{"compound": "ordered Hf0.25Zr0.5Ti0.25O2", "space_group": "I-4, #82", "system": "(001)-plane biaxial strain: +2%", "method": "MACE-MPA-0+D3(BJ) (machine-learned potential)", "E(ε) − E(0) [meV/atom]": 13.47, "mean in-plane normal stress in the tension-positive convention [GPa]": 9.453}
{"compound": "Cr1 Fe1 N2", "space_group": "P-4m2, #115", "method": "PET-OMat-S (machine-learned potential)", "Hill-averaged shear modulus GH [GPa]": 44.29, "E_Hill [GPa]": 123.7, "elastic stiffness constant C11 [GPa]": 269.7, "elastic stiffness constant C12 [GPa]": 159.5, "elastic stiffness constant C13 [GPa]": 174.4, "elastic stiffness constant C33 [GPa]": 230.5}
{"compound": "Ni1 Pt1", "space_group": "R-3m, #166", "method": "PW91", "density of states within about 0.2 eV of the Fermi energy [states/eV per atom]": 1.402, "Fermi velocity averaged over the Fermi surface [10⁵ m/s]": 3.442, "DOS spin polarization near EF [%]": -62.38, "largest single-site spin moment (m_max) [Bohr magnetons]": 0.776, "lab value": "Ni0.5Pt0.5 (alloy, Fm-3m): ordered moment 0.28 μB (for Ni, magnetic diffuse neutron scattering)"}
{"compound": "MoSSe", "system": "sheet", "method": "PBEsol", "theoretical minimum direct band gap [eV]": 1.705}
{"compound": "Ge3 Pt2", "space_group": "Pnma, #62", "system": "uniaxially strained by +2.4% along [001]", "method": "PBEsol", "density of states within about 0.4 eV of the Fermi energy [states/eV per atom]": 0.254, "E(ε) − E(0) [meV/atom]": 4.858, "uniaxial stress (tension positive) [GPa]": 4.008}
{"compound": "ordered Cd0.75Zn0.25S", "space_group": "P3m1, #156", "method": "LDA", "directionally averaged hole effective mass (harmonic mean) [m0]": 0.334}
{"compound": "Ge1 Pd3 Si2 Ti3", "space_group": "P-62m, #189", "system": "-3.6% biaxial (0001) strain at constant perpendicular cell length", "method": "r²SCAN", "density of states within about 0.2 eV of the Fermi energy [states/eV per atom]": 0.478, "E(ε) − E(0) [meV/atom]": 53.89, "mean in-plane normal stress in the tension-positive convention [GPa]": -17.20}
{"compound": "ordered Hf0.5Zr0.5SnS4", "system": "2D form, keeping the HfZrSn2Se8 lattice", "method": "PBEsol", "electron affinity χ [eV]": 6.3}
{"compound": "CuIn3", "space_group": "Pm-3m", "method": "PBEsol", "formation energy per atom [eV atom⁻¹]": 0.2}
{"compound": "Mg2 P2 Sr1", "space_group": "P-3m1, #164", "method": "PBE", "directionally averaged hole effective mass (harmonic mean) [m0]": 0.344}
{"compound": "Al2 Co1 Cu1", "space_group": "Pmc21, #26", "method": "r²SCAN", "density of states within about 0.2 eV of the Fermi energy [states/eV per atom]": 0.404}
{"compound": "Fe5 Mo3", "space_group": "Im-3m, #229", "system": "(111)-plane biaxial strain: +2.4%", "method": "SevenNet-l3i5 (machine-learned potential)", "E(ε) − E(0) [meV/atom]": 18.31, "mean in-plane normal stress in the tension-positive convention [GPa]": 9.315}
{"compound": "Ba3SrTa2O9", "space_group": "P-3m1", "system": "-1.5% biaxial strain in the (0001) plane", "method": "LDA", "a-axis lattice constant [angstrom]": 5.785, "unit-cell parameter c [angstrom]": 7.690, "theoretical density [g/cm³]": 7.492, "average nearest-neighbor distance ⟨dNN⟩ [angstrom]": 2.152, "shortest O–neighbor distance in the first coordination shell [angstrom]": 1.893, "distance from O to its farthest first-shell neighbor [angstrom]": 2.090, "lab value": "unstrained Ba3SrTa2O9 (P-3m1): a = 5.95, c = 7.47 Å (powder)"}
{"compound": "Co1 Pd1 Si4", "space_group": "P4/mmm, #123", "method": "SevenNet-l3i5 (machine-learned potential)", "remark": "doubtful: it relaxed to a cell whose proportions differ from the given one's by over 8%; without LO-TO splitting", "ω_max(Γ) [cm^-1]": 380}
{"compound": "paraelectric LiNbO3", "space_group": "R-3c", "method": "PBE", "a-axis lattice constant [angstrom]": 5.224, "unit-cell parameter c [angstrom]": 13.79, "theoretical density [g/cm³]": 4.518, "average nearest-neighbor distance ⟨dNN⟩ [angstrom]": 1.988, "shortest Nb–neighbor distance in the first coordination shell [angstrom]": 1.997, "distance from Nb to its farthest first-shell neighbor [angstrom]": 1.997, "lab value": "a = 5.138, c = 13.499 Å (diffraction); LiNbO3 (R3c): density 4.64 g/cm³ (298 K)"}
{"compound": "ordered Ta0.4Nb0.6C", "space_group": "R-3m, #166", "system": "(0001)-plane biaxial strain: +0.5%", "method": "LDA", "theoretical bandgap energy [eV]": 0.0}
{"compound": "Na6 Sn2 Zn1", "space_group": "C2/m, #12", "method": "PBEsol", "formation energy per atom [eV atom⁻¹]": -0.2}
{"compound": "rhombohedral elemental antimony", "space_group": "R-3m, #166", "system": "(0001)-plane biaxial strain: -1%", "method": "PBE", "V/N [Å³ per atom]": 32, "lab value": "unstrained Sb (R-3m): volume 29.96 Å³/atom (4 K, diffraction)"}
{"compound": "wurtzite ZnO", "space_group": "P63mc", "system": "+1.5% biaxial strain in the (0001) plane", "method": "PBEsol", "E(ε) − E(0) [meV/atom]": 2.841, "mean in-plane normal stress in the tension-positive convention [GPa]": 3.148}
{"compound": "O8 Sn3 Zn2", "space_group": "C2/m, #12", "system": "under 1.5 GPa pressure", "method": "PBEsol", "electron band mass [m0]": 0.23}
{"compound": "monoclinic hafnium(IV) oxide", "space_group": "P21/c, #14", "system": "(001)-plane biaxial strain: -0.75%", "method": "PBEsol", "E(ε) − E(0) [meV/atom]": 1.894, "mean in-plane normal stress in the tension-positive convention [GPa]": -3.357}
{"compound": "ordered Zr0.5Ti0.5N", "space_group": "P-6m2, #187", "method": "AM05", "V/N [Å³ per atom]": 11}
{"compound": "titanium(III) nitride", "space_group": "P63/mmc, #194", "method": "PBEsol", "density of states within about 0.2 eV of the Fermi energy [states/eV per atom]": 0.455}
{"compound": "Sc2Ge2Te5", "space_group": "P-3m1", "system": "+1.6% biaxial strain in the (10-10) plane", "method": "HSE06", "theoretical bandgap energy [eV]": 1.0}